Simulation summary

| crystal | symmetry | case | expt. | functional | calculated bandgap [eV] |
|---|---|---|---|---|---|
| ZnIn2S4 | - | sheet, +2.4% biaxial strain in its plane | - | PBE | 0.0 |
| alpha-cesium chloride | - | at p = 1.5 GPa | CsCl (CsCl type, Pm-3m) at ambient pressure: band gap 8.3 eV (mostly low-temperature values) | HSE06@PBE | 6.5 |
| B1 barium sulfide | - | +1% strain applied along the [110] axis | unstrained BaS (NaCl type, Fm-3m): band gap 3.81 eV (single crystal, 2 K, indirect, X conduction band to Γ valence band) | GW (G₀W₀@LDA) | 3.5 |
| In2SbBi | P2_1/m, #11 | +0.8% isotropic strain within the (001) plane | - | PBEsol | 0.0 |
| TiNbCuAl5 | P4/mmm, #123 | +1% isotropic strain within the (001) plane | - | PBEsol | 0.0 |
| 2H-SnS2 | P-3m1 | - | band gap 2.22 eV (CdI2 type, single crystal, 300 K, indirect, allowed transitions, optical absorption) | HSE06@PBE | 2.0 |
| cinnabar-type mercuric oxide | - | +1.5% isotropic strain within the (0001) plane | unstrained HgO (Pnma): band gap 2.2 eV (at an unstated temperature) | GW (G₀W₀@PBE) | 2.2 |
| rock-salt PbSe | Fm-3m | +1.6% uniaxial strain along [110] | unstrained PbSe (halite, Fm-3m): band gap 0.26 eV (298 K) | GW (G₀W₀@PBE) | 0.3 |
| hexagonal close-packed lithium | - | +1.2% isotropic strain within the (11-20) plane | unstrained Li (bcc, Im-3m): band gap 0 eV (a metal, no gap) | PBEsol | 0.0 |
| PtGe (platinum monogermanide) | P2_13, #198 | - | PtGe (B31, Pnma): band gap 0 eV (a metal, no gap) | PW91 | 0.0 |
| GeBi2Te4 | R-3m | - | band gap 0.2 eV | HSE06 | 0.9 |
| ZrV5CN5 | P3m1, #156 | +2% biaxial strain in (0001), no Poisson relaxation | - | PBE | 0.0 |